Calculated properties

Formula & Space group & System & lab value & Functional & Remark & Result \\
\hline
Mn2FeGa & Fm-3m & - & Mn2FeGa (tetragonal Heusler (D0_22-type), I4/mmm): saturation moment per atom = 0.1775 μB (5 K, magnetometry) & rVV10 & - & magnetic moment 1.74 μB per atom \\
NaTaO3 & Cmcm, orthorhombic & neutral vacancy on the O sublattice (VO) (site 3 of 3), 40-atom cell & - & HSE06 & - & calculated gap between filled and empty levels 0.000 eV; largest spin moment on one atom 0.194 μB \\
ilmenite CdSnO3 & R-3, rhombohedral & Be-for-Cd substitution (BeCd), 1 in 8 & undoped CdSnO3 (ilmenite, R-3): band gap = 3.07 eV & HSE06 & - & calculated widest gap near the Fermi level 2.959 eV; calculated gap between filled and empty levels 2.959 eV \\
W3Si5C8 & Pm, monoclinic & neutral vacancy on the W sublattice (VW) (site 1 of 3), 64-atom cell, from the pure elements & - & optPBE-vdW & doubtful: it includes the strain energy of another functional's geometry & formation energy 1.84 eV \\
FrAgSnF6 & P312, trigonal & - & - & r²SCAN & - & volume 22.5 Å³ per atom \\
2H-AgAlO2 & - & Pb-for-Ag substitution (PbAg), 1 in 8 & - & HSE06 & doubtful: it includes the strain energy of another functional's geometry & substitution energy 0.75 eV \\
RuPtO4 & P21/c, monoclinic & (010)-oriented surface, 9.0 Å film & - & TM & - & work function 6.18 eV \\
HfIr3B4 & P-3, trigonal & neutral vacancy on the Hf sublattice (VHf), 48-atom cell, from the pure elements & - & r²SCAN & - & formation energy 2.33 eV \\